Within rSCAN, Rb2MgIBr3 (Immm) (at 1.5 GPa) is found to have a calculated energy gap of 4.1 eV.

carbon diselenide (Pnma) was studied in rVV10, where its calculated energy gap equals 1.7 eV.

Within HSE06, SrGeSe2 (Pmc2_1) (keeping the SrSnSe2 lattice) is found to have a calculated energy gap of 1.4 eV.

Within r2SCAN, SbIn3Se6 (P21/m) is found to have a calculated energy gap of 1.3 eV.

PtSn4-type IrSn4 (ε_biax = -3.6% in the (010) plane, all other strains zero) was studied in PBEsol, where its calculated energy gap equals 0.0 eV. Experiment gives unstrained IrSn4 (I41/acd) a band gap of 0 eV (a metal, no gap).

Within HSE03, Mg2RhAl3 (R-3m) (under 15 GPa pressure) is found to have a calculated energy gap of 0.0 eV.

Within PBEsol, Hf3SiO (Cmcm) is found to have a calculated energy gap of 0.0 eV.

Within AM05, GaInPAs (Pmm2) (under 2 GPa pressure) is found to have a calculated energy gap of 0.4 eV.

Within HSE06+D3, ruthenium tetroxide (C2/c) (under 3 GPa pressure) is found to have a calculated energy gap of 3.6 eV.

Within HSE06, Ti4IrNi3 (R-3m) (ε_biax = +1.6% in the (0001) plane, all other strains zero) is found to have a calculated energy gap of 0.0 eV.

TiWCo3 (Cc) was studied in HISS, where its calculated energy gap equals 0.0 eV.

Within HSE12s, Au2AlGaO4 (R-3m) is found to have a calculated energy gap of 1.6 eV.